Within r2SCAN meta-GGA, GaAl₃N₄ in P4̄m2, No. 115 (-3.6% biaxial strain in the (001) plane, other dimensions held) is found to have a theoretical smallest valence-to-conduction band gap at the same k-point of 4.054 eV. In the lab, Al0.75Ga0.25N (alloy, wurtzite, P63mc) shows a band gap of 5.25 eV (film, 300 K, deep-UV photoluminescence).
Within HSE06 hybrid DFT, K₂ThCu₂S₄ in C2/m, No. 12 (+1% biaxial strain in the (100) plane) is found to have a theoretical smallest valence-to-conduction band gap at the same k-point of 2.047 eV. Measurements on unstrained K2ThCu2S4 (C2/m) find an optical gap of 2.17 eV (at an unstated temperature, by optical spectroscopy).
PbS2 in I4/mcm was studied in HSE06 hybrid DFT, where its theoretical smallest valence-to-conduction band gap at the same k-point equals 1.406 eV.
SrInClBr₂ in P2₁/m, No. 11 (+2.4% biaxial strain in the (001) plane, other dimensions held) was studied in HSE12s, where its theoretical smallest valence-to-conduction band gap at the same k-point equals 3.782 eV.
Within HSE06 hybrid DFT, PtS in P42/mmc (-2.4% biaxial strain in the (110) plane, other dimensions held) is found to have a theoretical smallest valence-to-conduction band gap at the same k-point of 1.980 eV, an E_strain of 26.13 meV per atom and a ⟨σ_∥⟩ (tension positive) of -9.906 GPa. When unstrained PtS (P42/mmc) is measured, the optical gap is 0.8 eV (300 K, direct).
gamma-TaNO (-4.5% uniaxial strain along [001], other dimensions held) was studied in WC, where its theoretical smallest valence-to-conduction band gap at the same k-point equals 2.319 eV. Measurements on unstrained TaNO (C2/m) find a smallest direct gap of 2.59 eV (powder, optical).
Rb₂LiIrBr₆ in P3̄m1, No. 164 (+1.2% biaxial strain in the (11-20) plane) was studied in HSE06 hybrid DFT, where its theoretical smallest valence-to-conduction band gap at the same k-point equals 3.217 eV.
Within HSE06 hybrid DFT, tialite (aluminum titanate) (+2% uniaxial strain along [001], other dimensions held) is found to have a theoretical smallest valence-to-conduction band gap at the same k-point of 5.014 eV.